DFT results

Calculations on L12 ScIr₃ with r2SCAN yield an elastic tensor component C44 of 178.1 GPa, a polycrystalline Poisson's ratio ν (Hill average) of 0.302, an isotropic aggregate V_P of 5.002 km/s, a transverse sound velocity v_t of the polycrystalline aggregate of 2.664 km/s and a θ_D from the mean sound velocity of 358.2 K. Calculations on BaSnO3 (space group Imma) with r2SCAN yield a theoretical band gap of 1.6 eV. In experiments on BaSnO3 (cubic perovskite, Pm-3m), the band gap is 2.99 eV (single crystal, 300 K, optical absorption). Calculations on La2TiNbGe2 (space group P-4m2) (+2% biaxial strain in the (001) plane) with HISS yield a DOS near E_F (about ±0.2 eV) of 0.513 states/eV per atom, a strain energy of 10.51 meV atom⁻¹ and an average of the two in-plane principal stresses (tension taken as positive) of 3.249 GPa. With MACE-MPA-0+D3(BJ) (machine-learned potential), we obtain for Y₂PdZnO₆ (space group R-3) a cell volume per atom of 12 Å3/atom. Calculations on SrAgCuGe₂ (space group I-4m2) with r2SCAN yield a cell volume per atom of 20 Å3/atom. Calculations on Sc₂ZrGaC (space group P4/mmm) with PET-OMat-S (machine-learned potential) yield a formation enthalpy of -0.7 eV atom⁻¹. With PET-OMAD-S (machine-learned potential), we obtain for RbSiH3 (space group P21/m) a Voigt–Reuss–Hill shear modulus of 7.32 GPa, a VRH Young's modulus of 18.07 GPa, a polycrystalline Poisson's ratio ν (Hill average) of 0.234, an isotropic aggregate V_P of 3.040 km/s, a transverse sound velocity v_t of the polycrystalline aggregate of 1.792 km/s and a θ_D from the mean sound velocity of 230.0 K. Calculations on half-Heusler NbIrSn (+1.6% biaxial strain in the (001) plane) with PBEsol yield a theoretical minimum vertical band gap of 0.909 eV. With PET-OMAD-S (machine-learned potential), we obtain for ordered Cd₀.₂₅Mg₀.₇₅O (space group R-3m) a cell volume per atom of 10 Å3/atom. Calculations on CaYCu₂Ge₂ (space group P-3m1) with HSEsol yield a theoretical band gap of 0.0 eV. With r2SCAN, we obtain for Al3PO7 (space group R3m) a static k value of 7. With SCAN, we obtain for InYO₂ (space group P6₃/mmc) a formation enthalpy of -1.9 eV atom⁻¹.